| formula | symmetry | system | theory | remark | result | experimental value |
|---|---|---|---|---|---|---|
| Pt2Pd9Cu | P4/mmm | neutral Cu vacancy defect (Vac(Cu)), 48-atom cell | DFT-PBEsol | - | D(E) averaged from about 0.4 eV below to about 0.4 eV above EF 1.526 states/eV per atom | - |
| magnesium metavanadate (MgV2O6) | C2/c | Cu incorporated on the Mg sublattice (Cu(Mg)), 1 in 4 | r2SCAN+D3(BJ) | - | ΔE_sub 5.27 eV | - |
| BaTeS3 | Pnma | - | DFT-HSE06 | - | formation energy from the elements -1.00 eV atom⁻¹ | - |
| ScZrN2 | R-3m | (11-20) surface, 4.8 Å film | WC | - | D(E) averaged from about 0.2 eV below to about 0.2 eV above EF 0.351 states/eV per atom | - |
| CaScCu2Ge2 | P-3m1 | (11-20)-oriented surface, 4.2 Å film | DFT-HSE06 | - | calculated band gap Eg 0.00 eV | - |
| CuInGa4O8 | F-43m | neutral Ga vacancy defect (Vac(Ga)), 28-atom cell | r2SCAN+rVV10 | - | D(E) averaged from about 0.4 eV below to about 0.4 eV above EF 0.164 states/eV per atom; degree of spin polarisation around EF -85.76 %; total spin moment ms of the cell 3 μ_B; largest local magnetic moment (spin contribution) 0.794 μ_B | - |
| Y2Sc5InN8 | R3m | neutral Sc vacancy (site 2 of 5), 48-atom cell | DFT-r2SCAN | doubtful: the moment doesn't fit the electron count, so bands are partly filled on this k-mesh | calculated largest spacing between adjacent energy levels near the Fermi level 0.809 eV; calculated E_gap (HOMO-LUMO) 0.000 eV | - |
| Be4Hg2Zn2Te5Se3 | Cm | - | MACE-MPA-0+D3(BJ) (machine-learned potential) | - | volume per atom 24.4 Å^3/atom | - |
| SnAs | - | sheet | r2SCAN+SOC | - | electron affinity χ 4.09 eV | - |
| Mg2Zn3S4Se | Imm2 | (100)-oriented surface, 7.8 Å film | DFT-HSE06 | - | calculated minimum vertical band gap 3.525 eV | - |
| LaCrP2O8 | P-3 | - | optB88-vdW | - | largest local magnetic moment (spin contribution) 2.728 μ_B | - |
| TbVO4 | I41/amd | - | PET-OMat-S (machine-learned potential) | - | volume per atom 13.9 Å^3/atom | volume = 13.44 Å³/atom (diffraction) |
| Ca6HfSe8 | Fm-3m | - | PET-OMAD-S (machine-learned potential) | - | formation energy from the elements -1.90 eV atom⁻¹ | - |
| La2Pd3AuSb4 | P-4m2 | - | DFT-HSE06 | - | D(E) averaged from about 0.4 eV below to about 0.4 eV above EF 0.299 states/eV per atom | - |
| OsO2Cl2 | I4/mmm | freestanding sheet, 1 layer | DFT (LDA) | doubtful | E_vac − EF 7.13 eV | - |
| ordered SrTe2.5Se0.5 | Cmm2 | - | DFT-PBEsol | doubtful | low-frequency dielectric constant 35.3 | - |
| Hf2Zr2Ni3As8 | P-4m2 | - | DFT-PBEsol | - | D(E) averaged from about 0.4 eV below to about 0.4 eV above EF 0.423 states/eV per atom | - |
| CuGa2AsSe2 | Cmc2_1 | (110)-oriented surface, 11.9 Å film | LDA+U | - | electron affinity χ 4.39 eV | - |
| Zr2AuAg | I4/mmm | (100) surface, 4.2 Å film | mTASK | doubtful | D(E) averaged from about 0.2 eV below to about 0.2 eV above EF 0.885 states/eV per atom | - |
| UPdSb2 | P4/nmm | Ga incorporated on the Sb sublattice (Ga(Sb)) (4-fold site), 1 in 16 | DFT-PBEsol | - | D(E) averaged from about 0.4 eV below to about 0.4 eV above EF 1.804 states/eV per atom; degree of spin polarisation around EF -0.40 %; total spin moment ms of the cell 1.341 μ_B; largest local magnetic moment (spin contribution) 2.033 μ_B | - |
| YMn3AlGa3O12 | R-3 | - | DFT-r2SCAN | not the ground state | vL (polycrystal) 8.095 km s⁻¹; polycrystalline transverse sound velocity 4.498 km s⁻¹; Debye temperature from elastic constants 698.0 K | - |
| Sc6In2N | Fm-3m | - | DFT-PBEsol | - | ν (Hill average) 0.225; vL (polycrystal) 5.647 km s⁻¹; polycrystalline transverse sound velocity 3.363 km s⁻¹; Debye temperature from elastic constants 411.0 K | - |
| 2H-copper aluminum oxide | - | (10-10)-oriented surface, 4.9 Å film | r2SCAN+D3(BJ) | - | electron affinity χ 3.04 eV | - |
| GaS | R-3m | Te substituting for Ga, 1 in 14 | HSE06+D3(BJ) | doubtful: it includes the strain energy of another functional's geometry | ΔE_sub 4.32 eV | - |